Simulation summary

GGA-PBE gives EuPbS2 (space group R-3m, #166) (-1.5% biaxial strain in the (0001) plane) a V/N of 26.1 A^3/atom.
GGA-PBEsol gives Ga2TeS (space group R-3m, #166) a V/N of 20.8 A^3/atom.
PET-OMAD-S (machine-learned potential) gives Ba2TiSnO6 (space group Fm-3m, #225) (+0.75% biaxial strain in the (110) plane) a V/N of 13.4 A^3/atom.
GGA-PBEsol predicts that AsAlN2 (space group P3m1) has a V/N of 13.7 A^3/atom.
As measured, Co (Fm-3m) has a volume of 11.13 Å³/atom (diffraction). EAM (force field) predicts that fcc cobalt metal has a V/N of 11.2 A^3/atom.
GGA-PBE predicts that ZrRu3C (space group Pm-3m, #221) has a V/N of 13.7 A^3/atom.
GGA-PBEsol gives Mg4Zn3O7 (space group R-3m) (R-3m order with 29% unlike pairs) a V/N of 9.5 A^3/atom.
GGA-PBE gives VTaC2 (space group P-6, #174) (+1.2% biaxial strain in the (11-20) plane) a V/N of 11.1 A^3/atom.
r²SCAN gives Nb3AsP2 (space group C2, #5) (+0.8% biaxial strain in the (001) plane) a V/N of 16.7 A^3/atom.
rVV10 gives MoReS3Se (space group Pm) a V/N of 19.0 A^3/atom.
In experiments on Pt (Fm-3m), the volume is 15.08 Å³/atom (diffraction). GFN1-xTB (tight binding) predicts that face-centered cubic platinum has a V/N of 17.3 A^3/atom.
r2SCAN+rVV10 predicts that TaSnSe4 (space group P-3m1, #164) has a V/N of 24.2 A^3/atom.
GGA-PBE predicts that CuAu-ordered InGaP2 (space group P-4m2, #115) (-1% biaxial strain in the (001) plane) has a V/N of 23.3 A^3/atom.
PET-MAD-S 1.6 (machine-learned potential) predicts that HgPtAs2 (space group R3m, #160) has a V/N of 24.5 A^3/atom.
MACE-MPA-0 (machine-learned potential) gives PdNiGeSi (space group Pm, #6) (at 9 GPa) a V/N of 13.5 A^3/atom.
SevenNet-l3i5 (machine-learned potential) predicts that PdNiAg2 (space group Pmmm, #47) (+0.8% biaxial strain in the (010) plane) has a V/N of 15.9 A^3/atom.
PET-MAD-S 1.6 (machine-learned potential) predicts that HfZrNbN3 (space group P3m1, #156) (+3.6% biaxial strain in the (10-10) plane) has a V/N of 12.0 A^3/atom.
GGA-PBEsol predicts that SnSi4C (space group P3m1) (+1.6% biaxial strain in the (0001) plane) has a V/N of 18.8 A^3/atom.
GGA-PBEsol gives InGe (space group F-43m, #216) a V/N of 28.6 A^3/atom.
MEAM (force field) gives MnFe2Ni9 (space group P4/mmm, #123) a V/N of 11.3 A^3/atom.
In the lab, Y2O3 (Ia-3) shows a volume of 14.87 Å³/atom (diffraction). GGA-PBE gives Y2O3 (space group P21/m) a V/N of 13.9 A^3/atom.
GFN1-xTB (tight binding) predicts that Ge3Si (space group P3m1) has a V/N of 23.7 A^3/atom.
r²SCAN predicts that VTaO4 (space group I41md, #109) has a V/N of 11.1 A^3/atom.
GFN1-xTB (tight binding) gives GeSi2N4 (space group Pm) (-3% uniaxial strain along [001]) a V/N of 11.7 A^3/atom.